Simulation summary

NbPI (space group P6̄m2, #187), biaxially strained by +0.5% in the (0001) plane
functional: PBE+D3(BJ)
out-of-plane strain ε⊥ for the (0001) orientation: -0.344 %

TiZrHfN₃ (space group P3m1, #156), uniaxial [0001] strain of -2%
functional: PBEsol
avg. transverse strain εT: 0.616 %

Si₂CSn (space group Pmm2, #25)
functional: PBEsol
calculated energy gap: 0.00 eV

Li₈GeO₆ (space group P6₃cm, #185), uniaxial [11̄00] strain of +0.5%
functional: HSE06@PBE
calculated energy gap: 5.40 eV

SrTiO₃ (strontium titanium oxide) (space group Amm2, #38), pressurized to 3 GPa
functional: PBEsol
a: 3.876 Å
b: 5.481 Å
c-axis lattice parameter: 5.480 Å
calculated density: 5.235 g/cm^3
avg. NN distance rNN: 2.093 Å
d_min(Sr–first shell): 2.732 Å
measured: SrTiO3 (isometric, Pm-3m) at ambient pressure: density 5.13 g/cm³ (single crystal)

HfNbNO3 (space group P21)
functional: r²SCAN
a: 5.045 Å
b: 5.079 Å
c-axis lattice parameter: 5.283 Å
calculated density: 8.285 g/cm^3
avg. NN distance rNN: 2.011 Å
lattice angle β of the conventional cell: 99.15 °

Al₃Ga₂InP₆ (space group Cm, #8), uniaxial [001] strain of -0.8%
functional: GFN1-xTB (tight binding)
volume: 22.4 Å³ per atom

B2 CoFe (space group Pm-3m)
functional: LDA
magnetic moment: 2.19 Bohr magnetons per atom
measured: saturation moment per atom 2.5 μB (0 K)

TiSTe, nanosheet, biaxially strained in plane by +3%
functional: PBE+SOC
strain energy per atom: 13.45 meV atom⁻¹
average in-plane stress (tensile positive): 1.964 N/m

ordered Cd₀.₇₅Mg₀.₂₅Se₀.₇₅Te₀.₂₅ (space group P3m1, #156), uniaxial [112̄0] strain of +1%
functional: GLLB-SC
reciprocal of the direction-averaged inverse hole effective mass: 0.461 m_0

SnBi₂NiO₆ (space group Cm, #8)
functional: PBE
remark: not the ground state
magnetic moment: 0.20 Bohr magnetons per atom

Se (elemental selenium) (space group Pm3̄m, #221)
functional: PBEsol
bulk modulus K: 82 GPa
measured: Se (phase not stated): bulk modulus 9.1 GPa (measurement temperature between 1 and 300 K)

ordered InTe₀.₅Se₀.₃₇₅S₀.₁₂₅ (space group P3m1, #156)
functional: PET-OMat-S+D3(BJ) (machine-learned potential)
C44: 9.43 GPa
Poisson's ratio (Voigt–Reuss–Hill average): 0.283

ordered Hf₀.₂₅Zr₀.₂₅Ti₀.₅O₂ (space group Pm, #6), [001], [010] shear strain component = +1.5%
functional: PBEsol
strain energy per atom: 0.504 meV atom⁻¹
σ_shear: 0.554 GPa

VLiNaO₂ (space group Pm, #6)
functional: PBEsol
DOS within ~0.4 eV of EF: 0.457 states/eV per atom
largest single-site spin moment (m_max): 1.674 μB

TiVGe4 (space group F222)
functional: r²SCAN
a: 4.925 Å
b: 8.507 Å
c-axis lattice parameter: 8.659 Å
calculated density: 7.128 g/cm^3
avg. NN distance rNN: 2.588 Å
d_min(V–first shell): 2.593 Å

ordered Sn₀.₂₅Ge₀.₅Si₀.₂₅O₂ (space group P1̄, #2)
functional: vdW-DF-C09
calculated Eg (direct): 1.589 eV

CuLaSrO₄ (space group I4mm, #107), biaxially strained by -3% in the (001) plane
functional: PBEsol
volume: 12.6 Å³ per atom

In₂Zr₃Sr₃N₂ (space group P4̄m2, #115)
functional: PBEsol
DOS within ~0.2 eV of EF: 0.572 states/eV per atom

Ti6BSi2 (space group P-62m), +3% biaxial strain in the (0001) plane
functional: PET-OMAD-S (machine-learned potential)
strain energy per atom: 19.80 meV atom⁻¹
mean in-plane stress σ∥ (positive = tensile): 6.892 GPa

Hg₂Cd₄SSe₅ (space group P3m1, #156), +1% [0001] uniaxial strain, lateral dimensions fixed
functional: r²SCAN
strain energy per atom: 0.583 meV atom⁻¹
σ (uniaxial, tension positive): 0.820 GPa

CoAl2O4 (space group Fd-3m)
functional: HSE06
remark: not the ground state
calculated energy gap: 4.83 eV
measured: CoAl2O4 (Fd-3m): band gap 3.9 eV (powder, nanostructure, diffuse reflectance)

Sn₂PbBaO₆ (space group Amm2, #38)
functional: MACE-MPA-0 (machine-learned potential)
softest optical mode frequency at q = 0 (negative if unstable): -41.54 1/cm

ordered Ta₀.₅Nb₀.₅B (space group Pm, #6)
functional: PBEsol
volume: 11.1 Å³ per atom

Zr₂CN (space group Pnma, #62)
functional: r²SCAN
calculated density: 6.875 g/cm^3
avg. NN distance rNN: 2.322 Å
a: 11.20 Å
b: 3.232 Å
c-axis lattice parameter: 5.565 Å

FeMnV₂ (space group P4/mmm, #123)
functional: LDA
DOS within ~0.2 eV of EF: 1.058 states/eV per atom
average electron speed at the Fermi level: 2.338 10⁵ m/s
spin polarization near the Fermi level: 30.63 %
largest single-site spin moment (m_max): 0.437 μB

4H-carborundum (space group P6₃mc, #186)
functional: PBE+D3
remark: doubtful: it includes the strain energy of another functional's geometry
energy difference ΔE with respect to the R3m phase: -0.68 meV atom⁻¹

ordered Mg₀.₃₇₅Zn₀.₆₂₅O (space group Pm, #6)
functional: PBE
a: 7.737 Å
b: 3.299 Å
c-axis lattice parameter: 7.738 Å
calculated density: 4.450 g/cm^3
avg. NN distance rNN: 1.992 Å
lattice angle β of the conventional cell: 94.43 °

Zn₂MgO₃ (space group P3̄m1, #164)
functional: rigid-ion Morse (force field)
volume: 9.2 Å³ per atom

ordered Ga₀.₈₇₅Al₀.₁₂₅As (space group Cm, #8), biaxially strained by +1% in the (100) plane
functional: PET-OMAD-S (machine-learned potential)
strain energy per atom: 2.011 meV atom⁻¹
mean in-plane stress σ∥ (positive = tensile): 1.397 GPa

Re₇W (space group Pmmm, #47), uniaxial [100] strain of +3%
functional: LDA
DOS within ~0.2 eV of EF: 0.831 states/eV per atom

ordered HfS₁.₅Se₀.₅ (space group Imm2, #44), in the Mo₂S₃Se lattice
functional: rev-vdW-DF2
DOS within ~0.4 eV of EF: 0.397 states/eV per atom